Simulation summary

| Compound | Space group | Case | observed | Functional | Result |
|---|---|---|---|---|---|
| rock-salt CTa | Fm-3m, no. 225 | - | a = 4.454 Å (cubic), density 14.65 g/cm³ (NaCl type, X-ray) | PBEsol | lattice constant a 4.440 Å; density 14.64 g/cm³; mean distance to the nearest neighbour 2.220 Å; mean distance from Ta to its 6 nearest neighbours 2.220 Å |
| In<sub>2</sub>NP | P-4m2, no. 115 | Pb replacing In, 1 of 16 replaced | - | PBE | lattice constant a 3.907 Å; lattice constant c 5.522 Å; mean distance from the doped site to its 4 nearest neighbours 2.474 Å; change in volume per atom 1.139 % |
| B1 SSr | - | Se replacing S, 1 of 27 replaced | - | r2SCAN | lattice constant a 6.052 Å; mean distance from the doped site to its 6 nearest neighbours 3.074 Å; change in volume per atom 0.454 % |
| MgZnSe2 | P3m1 | Sb substituting for Se (next to 4 Mg), 1 in 16 | - | PBE | lattice constant a 4.142 Å; lattice constant c 13.82 Å; mean distance from the doped site to its 4 nearest neighbours 2.763 Å; change in volume per atom 1.680 % |
| SeZn | - | (10-10) film, with a thickness of about 10 Å | - | PBE | lattice constant a 4.043 Å; lattice constant b 6.640 Å; mean distance to the nearest neighbour 2.426 Å; height between the outermost atoms 8.591 Å |
| CNZr<sub>2</sub> | P4/mmm, no. 123 | Hf replacing Zr (next to 6 C), Hf doping level: 16.7% | - | PBE | lattice constant a 3.281 Å; lattice constant c 13.96 Å; mean distance from the doped site to its 6 nearest neighbours 2.333 Å; change in volume per atom -0.634 % |
| BaAg2S2 | C2/m | As substituting for S, under -3% of biaxial strain in the (10-10) plane, 25% As | - | PBEsol | lattice constant a 7.801 Å; lattice constant b 4.185 Å; lattice constant c 6.935 Å; mean distance from the doped site to its 4 nearest neighbours 2.584 Å; change in volume per atom 1.731 % |
| GaInSe<sub>2</sub> | R3m, no. 160 | Hg replacing In, 1 of 7 replaced | - | PBE+D3(BJ) | lattice constant a 3.913 Å; lattice constant c 23.88 Å; mean distance from the doped site to its 4 nearest neighbours 2.672 Å; change in volume per atom -0.984 % |
| Mo<sub>3</sub>W<sub>2</sub> | C2/m, no. 12 | - | - | PBEsol | lattice constant a 12.96 Å; lattice constant b 4.442 Å; lattice constant c 2.718 Å; density 14.05 g/cm³; mean distance to the nearest neighbour 2.718 Å; β of the conventional cell 98.00 ° |
| MoAs2 | C2/m | Ta substituting for Mo, 16.7% Ta | - | PBEsol | lattice constant a 9.094 Å; lattice constant b 3.303 Å; lattice constant c 7.684 Å; mean distance from the doped site to its 11 nearest neighbours 2.806 Å; change in volume per atom 1.182 % |
| C<sub>2</sub>MoSi | R3m, no. 160 | - | - | PBE | lattice constant a 3.113 Å; lattice constant c 16.77 Å; density 5.239 g/cm³; mean distance to the nearest neighbour 1.937 Å; shortest distance between two atoms 1.879 Å |
| L10 NiPd | P4/mmm | - | - | PBE | lattice constant a 2.708 Å; lattice constant c 3.609 Å; density 10.36 g/cm³; mean distance to the nearest neighbour 2.631 Å; shortest distance between two atoms 2.631 Å |
| rock-salt ZnO | Fm-3m | - | a = 4.28 Å (powder, energy-dispersive synchrotron X-ray diffraction), density 6.91 g/cm³ (rock salt) | PBEsol | lattice constant a 4.265 Å; density 6.966 g/cm³; mean distance to the nearest neighbour 2.133 Å; mean distance from Zn to its 6 nearest neighbours 2.133 Å |
| CdPbSeTe | R3m, no. 160 | - | - | LDA | lattice constant a 4.243 Å; lattice constant c 20.67 Å; density 8.134 g/cm³; mean distance to the nearest neighbour 2.919 Å; shortest distance between two atoms 2.834 Å |
| AlGa<sub>5</sub>N<sub>6</sub> | P31m, no. 157 | - | - | PBEsol | lattice constant a 5.488 Å; lattice constant c 5.156 Å |
| CaCd<sub>2</sub>P<sub>2</sub> | P-3m1, no. 164 | S replacing P, 1 of 12 replaced | - | r2SCAN | lattice constant a 4.321 Å; lattice constant c 6.994 Å; mean distance from the doped site to its 7 nearest neighbours 2.894 Å; change in volume per atom 0.623 % |
| Cd<sub>2</sub>STe<sub>2</sub>Zn | P3m1, no. 156 | - | - | PBEsol | lattice constant a 4.332 Å; lattice constant c 10.65 Å |
| Cl<sub>6</sub>K<sub>2</sub>Ta | I4/mmm, no. 139 | - | Cl6K2Ta (phase not stated): density 3.017 g/cm³ | PBE | lattice constant a 7.133 Å; lattice constant c 10.09 Å; density 3.051 g/cm³; mean distance to the nearest neighbour 2.672 Å; mean distance from K to its 12 nearest neighbours 3.569 Å |
| AlGaO<sub>3</sub> | Cm, no. 8 | N replacing O (next to 3 Ga), N doping level: 16.7% | - | PBEsol | lattice constant a 12.15 Å; lattice constant b 3.005 Å; lattice constant c 5.745 Å; mean distance from the doped site to its 3 nearest neighbours 1.905 Å; change in volume per atom 2.377 % |
| BiSbTe<sub>3</sub> | P3m1, no. 156 | As replacing Te (site 6 of 9), As doping level: 11.1% | - | r²SCAN+D3(BJ) | lattice constant a 4.272 Å; lattice constant c 30.37 Å; mean distance from the doped site to its 6 nearest neighbours 3.004 Å; change in volume per atom -5.302 % |
| WB4 | Immm | under +1.5% of biaxial strain in the (001) plane | - | PBEsol | lattice constant a 3.002 Å; lattice constant b 5.026 Å; lattice constant c 5.753 Å |
| MnFe2Ni9 | P4/mmm | Co substituting for Ni (site 1 of 4), 11.1% Co | - | PBEsol | lattice constant a 3.500 Å; lattice constant c 10.46 Å; mean distance from the doped site to its 12 nearest neighbours 2.469 Å; change in volume per atom -0.081 % |
| OsFeSb3As | Pm | P substituting for Sb (next to 2 Fe, 1 Os and 3 Sb), 8.33% P | - | PBEsol | lattice constant a 5.683 Å; lattice constant b 3.107 Å; lattice constant c 6.377 Å; mean distance from the doped site to its 6 nearest neighbours 2.636 Å; change in volume per atom -2.204 % |
| CdSnSb2 | R3m | Sc substituting for Sn, 1 in 7 | - | PBE | lattice constant a 4.686 Å; lattice constant c 22.81 Å; mean distance from the doped site to its 4 nearest neighbours 2.907 Å; change in volume per atom -0.485 % |